First-principles data

Ga1 H4 In1 Rb2 in Amm2, orthorhombic, keeping the K₂InGaH₄ lattice by r2SCAN meta-GGA (remark: doubtful: two programs disagree under PBEsol) -> average high-frequency dielectric constant 5.315, long-wavelength refractive index n∞ averaged over polarisation directions 2.305
Br6 Ti1 V1 in P3̄1m, trigonal, keeping the HfVBr₆ lattice by optPBE-vdW -> net spin moment 0.00 μB per atom
Ge2 Pb1 Si8 Sn1 in P1, triclinic by TM (remark: doubtful: it includes the strain energy of another functional's geometry) -> heat of formation 0.13 eV per atom
CdHg4Se3Te2 in Imm2 by Stillinger-Weber (force field) -> wavenumber of the lowest-lying optical phonon at the Brillouin zone centre (negative if imaginary) 33.85 cm^-1
TiNbSi2 in C2/m by r2SCAN meta-GGA -> cell volume per atom 15.2 Å3/atom
platinum ditelluride in I4/mmm, tetragonal by rev-vdW-DF2 -> DOS near EF (about ±0.2 eV) 0.648 states/eV per atom
aluminum antimonide, biaxially strained by -1.5% in the (110) plane by AM05 -> cell volume per atom 28.7 Å3/atom [experiment: unstrained AlSb (F-43m): volume = 28.86 Å³/atom (diffraction)]
Ga2 O6 Sr3 in I4/mmm, tetragonal by r2SCANh -> calculated smallest direct gap 3.367 eV
B2 N1 P1 in Pmc2₁, orthorhombic by PET-OMat-S (machine-learned potential) -> cell volume per atom 8.7 Å3/atom
I6 Lu1 Sb1 in C2, monoclinic, biaxially strained by +2% in the (001) plane by HSE06+D3(BJ) -> calculated Eg 2.99 eV
Cu3 Se3 Ta1 Te1 in R3m, rhombohedral by r2SCAN meta-GGA -> mh* (harmonic average over directions) 0.546 m_0
CrNi2Ag in P4/mmm, at 10 GPa by DFT (PBEsol) -> DOS near EF (about ±0.2 eV) 0.826 states/eV per atom, Fermi-surface average of vF 3.525 10⁵ m/s
ordered GaTe₀.₇₅Se₀.₂₅ in Pm, monoclinic, [100], [010] shear strain component = +3% by PET-OMat-S+D3(BJ) (machine-learned potential) -> wavenumber of the lowest-lying optical phonon at the Brillouin zone centre (negative if imaginary) 43.53 cm^-1
Ag2 Mg1 S4 Sn1 in P4̄2m, tetragonal, biaxially strained by -1% in the (001) plane by SOGGA -> cell volume per atom 22.8 Å3/atom
β-PdCu by r2SCAN meta-GGA -> cell volume per atom 13.3 Å3/atom [experiment: volume = 13.34 Å³/atom (diffraction)]
Sn6SiC in P3m1 by r2SCAN meta-GGA -> cell volume per atom 28.3 Å3/atom